First-principles data

Ca3Pt2In3 in P-62m was studied in hybrid DFT (HSE06) (remark: doubtful: it includes the strain energy of another functional's geometry), where its formation energy equals -0.71 eV atom⁻¹.
In the lab, BaTiSe3 (P31c) shows a band gap of 0.2 eV (lowest absorption edge in polarised infrared transmission). Within MS2, BaTiSe3 in P3m1 is found to have a computed energy gap of 0.78 eV.